Simulation summary

[HSE06] rhombohedral Ba2NF in R-3m, under 8 GPa: theoretical band gap = 1.60 eV
[PBE0] M-YTaO4 in C2/c, +1% uniaxial strain along [100]: theoretical band gap = 6.55 eV [measured: unstrained YTaO4 (C2/c): band gap 5.0 eV (transmittance)]